{"compound": "CNb₂O", "space_group": "Imm2, #44", "system": "neutral O-site vacancy, 36 atoms per supercell, pure elements as reference", "method": "LDA", "remark": "doubtful: it includes the strain energy of another functional's geometry", "defect formation energy [eV]": 5.95}
{"compound": "Li₂PSbZn₂", "space_group": "P-4m2, #115", "method": "r2SCAN", "shear modulus (Hill average) [GPa]": 40.10, "Young's modulus (Hill average) [GPa]": 96.83, "energy of mixing from LiZnP and LiZnSb in the F-43m structure [meV/atom]": 42.74, "Poisson's ratio (Hill average)": 0.207, "longitudinal speed of sound in a polycrystal [km/s]": 4.913, "transverse speed of sound in a polycrystal [km/s]": 2.986}
{"compound": "SiTi", "system": "(010)-oriented slab, t ≈ 12 Å, outermost Ti atoms replaced with Zr", "method": "PBE", "density of states within about 0.2 eV of the Fermi level [states/eV per atom]": 0.651}
{"compound": "Si₄TaTi", "space_group": "F222, #22", "system": "Ga atom occupying a Si lattice site (10-fold site), sublattice concentration 1/24", "method": "optB88-vdW", "remark": "doubtful: it includes the strain energy of another functional's geometry", "substitution energy [eV]": 0.12}
{"compound": "orthorhombic AsZn", "method": "MACE-MPA-0 (machine-learned potential)", "energy of formation [eV per atom]": -0.12}
{"compound": "AlCNb₂ MAX phase(10-10) surface", "space_group": "P6₃/mmc, #194", "system": "5.4 Å thick film", "method": "PBE", "work function [eV]": 4.28}
{"compound": "Sb4Se2STe3", "space_group": "P1", "method": "PBE+D3(BJ)", "energy of mixing from Sb4S3Te3 and Sb4Se3Te3 in the P1 structure [meV/atom]": 0.689}
{"compound": "NiRuSiSn(100) surface", "space_group": "Pmn2₁, #31", "system": "7.4 Å thick film", "method": "r2SCAN", "surface energy [J/m²]": 1.79}
{"compound": "Si₂Ti(010) surface", "space_group": "Immm, #71", "system": "11.9 Å thick film", "method": "RPBE", "density of states at the Fermi level [states/eV per atom]": 0.437}
{"compound": "beta-Ga2O3", "space_group": "C2/m", "system": "(100) surface, 18.2 Å film", "method": "PW91", "calculated band gap [eV]": 1.99, "experiment": "bulk Ga2O3 (β, C2/m): optical gap = 4.7 eV (single crystal, (100) face, UV transmission)"}
{"compound": "ordered Ge₀.₅Si₂.₅C(11-20) surface", "space_group": "R3m, #160", "system": "6.5 Å thick film", "method": "PBEsol", "surface energy [J/m²]": 0.94}
{"compound": "Mo₂W(010) surface", "space_group": "C2/m, #12", "system": "4.4 Å thick film", "method": "r2SCAN", "remark": "doubtful: it includes the strain energy of another functional's geometry", "surface energy [J/m²]": 3.09}
{"compound": "Au", "system": "(111) film, about 13 Å thick, with Ti for the outermost Au", "method": "PBEsol", "mean distance to the nearest neighbour [Å]": 2.685, "height between the outermost atoms [Å]": 11.39, "distance from a replaced site to the nearest atom of the rest of the film [Å]": 2.500}
{"compound": "Heusler AlNbRu₂(110) surface", "system": "6.4 Å thick film", "method": "LDA", "work function [eV]": 4.80}
{"compound": "HgSTeZn", "space_group": "R3m, #160", "method": "PBE", "energy of formation [eV per atom]": -0.34}
{"compound": "Ge₂N₂O(010) surface", "space_group": "Cmc2₁, #36", "system": "8.8 Å thick film", "method": "PBE", "mean distance to the nearest neighbour [Å]": 1.785, "distance between the film's outermost nuclei [Å]": 7.369, "shortest distance between two atoms [Å]": 1.731}
{"compound": "B₂Ba₂CaO₆(100) surface", "space_group": "C2/m, #12", "system": "8.4 Å thick film", "method": "HSE06@PBE", "calculated band gap [eV]": 4.48}
{"compound": "ordered Al₀.₇₅In₀.₂₅P", "space_group": "P-43m, #215", "system": "neutral In-site vacancy, 32 atoms per supercell, pure elements as reference", "method": "PBEsol", "defect formation energy [eV]": 4.44}
{"compound": "ClCsI₂Ti", "space_group": "P4/mmm, #123", "method": "PBEsol", "density of states within about 0.4 eV of the Fermi level [states/eV per atom]": 0.608, "spin polarisation near the Fermi level [%]": 97.74, "largest spin moment on one atom [μB]": 1.355}
{"compound": "PtBiSb", "space_group": "R3", "method": "rev-vdW-DF2", "density of states within about 0.4 eV of the Fermi level [states/eV per atom]": 0.252}
{"compound": "CdGa2S4", "space_group": "Fd-3m", "system": "Sb substituting for Cd, 25% Sb", "method": "LDA", "calculated gap between filled and empty levels [eV]": 0.000}
{"compound": "INTa", "space_group": "P3m1, #156", "system": "ultrathin sheet, 1 ML", "method": "PBE+D3(BJ)", "density of states within about 0.2 eV of the Fermi level [states/eV per atom]": 0.579}
{"compound": "rock-salt TiN", "space_group": "Fm-3m", "system": "(001) surface, 4.2 Å film", "method": "SevenNet-l3i5 (machine-learned potential)", "surface energy [J/m²]": 1.28}
{"compound": "Al₂GaInP₄", "space_group": "P3m1, #156", "system": "neutral In antisite on the P site (next to 3 Ga and 1 In), 32 atoms per supercell, pure elements as reference", "method": "PET-OMat-S (machine-learned potential)", "defect formation energy [eV]": 2.54}
{"compound": "BiSbTe₃", "space_group": "P2₁/m, #11", "system": "ultrathin sheet, 2-layer", "method": "LDA", "ionization potential [eV]": 5.06}
{"compound": "Sc2GaN3", "space_group": "I4/mmm", "system": "(110) surface, 4.4 Å film", "method": "PBEsol", "mean distance to the nearest neighbour [Å]": 2.107, "distance between the film's outermost nuclei [Å]": 2.198, "shortest distance between two atoms [Å]": 2.032}
{"compound": "S₂Se₄Sn₃", "system": "ultrathin sheet", "method": "HSE03", "calculated band gap [eV]": 1.56}
{"compound": "zinc-blende BiGa", "method": "WC", "density of states within about 0.2 eV of the Fermi level [states/eV per atom]": 0.104}
{"compound": "Cd4Se3S", "space_group": "P-43m", "system": "Al substituting for Cd, 1 in 16", "method": "PW91", "remark": "doubtful: it includes the strain energy of another functional's geometry", "substitution energy [eV]": -0.05}
{"compound": "N₂SiZn(11-20) surface", "space_group": "R3m, #160", "system": "9.3 Å thick film", "method": "PBE", "surface energy [J/m²]": 0.92}
{"compound": "stishovite (O₂Si)", "space_group": "P4₂/mnm, #136", "system": "(100)-oriented surface, 12.6 Å thick film", "method": "BKS (force field)", "surface energy [J/m²]": 3.05, "experiment": "O2Si (phase not stated): mean surface energy = 0.307 J/m² (silica)"}
{"compound": "cubic Cl₂Sr", "method": "r2SCAN+rVV10+SOC", "volume [Å³ per atom]": 28.0, "experiment": "volume = 28.23 Å³/atom (diffraction)"}